DFT results

Formula; Space group; Case; Theory; Result; observed
trigonal Ta2WSi3C6; #156; -; PBE; "density 7.967 g/cm³; mean distance to the nearest neighbour 1.967 Å; lattice constant a 3.189 Å; lattice constant c 16.61 Å; mean distance from the W site to its 4 nearest neighbours 2.064 Å"; -
hexagonal Zr6FeTe2; #189; uniaxially strained by -1.5% along [1-100]; PBEsol; "density of states within about 0.2 eV of the Fermi level 0.869 states/eV per atom; energy relative to the unstrained cell 2.400 meV/atom"; -
hexagonal HgZnS2; #186; -; Stillinger-Weber (force field); "shear modulus (Hill average) 28.25 GPa; Young's modulus (Hill average) 76.45 GPa; elastic constant C11 130.2 GPa; elastic constant C12 67.43 GPa; elastic constant C13 63.92 GPa; elastic constant C33 130.1 GPa"; -
rhombohedral AuAgO8Cl2; #160; -; PBE+D3(BJ); calculated smallest direct gap 1.336 eV; -
B4 ZnO; -; -; HSE03; calculated band gap 2.3 eV; band gap 3.2 eV (wurtzite)
tetragonal InAl2F9; #123; -; LDA; volume 14 Å³/atom; -
rhombohedral ScGaN2; #166; (0001) plane strained biaxially by -0.5%; PBEsol; "energy relative to the unstrained cell 0.832 meV/atom; mean in-plane stress, positive in tension -2.636 GPa"; -
Ni3Cu3Sn2; Pm; -; MACE-MPA-0 (machine-learned potential); "shear modulus (Hill average) 48.19 GPa; Young's modulus (Hill average) 129.2 GPa"; -
Sb2Sr2MgFe2O8; I4/mmm; -; PBE+D3(BJ); largest spin moment on one atom 2.234 μB; -
Y2ScAlN4; Pmm2; -; LDA; mean electron effective mass 0.40 m_e; -
cubic TiHfO4; #216; (001) plane strained biaxially by -0.5%; PBEsol; calculated smallest direct gap 4.075 eV; -
PbS; -; two-dimensional crystal; r²SCAN; electron affinity 2.5 eV; -
cubic double perovskite Sr2CaWO6; -; -; HSE06@PBE; calculated smallest direct gap 4.721 eV; Sr2CaWO6 (P21/c): optical gap 3.6 eV (at room temperature, from the onset of optical absorption)
rhombohedral CaCN2; #166; (0001) plane strained biaxially by +0.5%; SevenNet-0 (machine-learned potential); volume 15 Å³/atom; unstrained CaCN2 (R-3m): volume 14.54 Å³/atom (diffraction)
orthorhombic SnSiO4; #65; (010) plane strained biaxially by -1.2%; RPBE; calculated smallest direct gap 1.500 eV; -
CrCl3; -; sheet; PBE; ionization energy 6.7 eV; -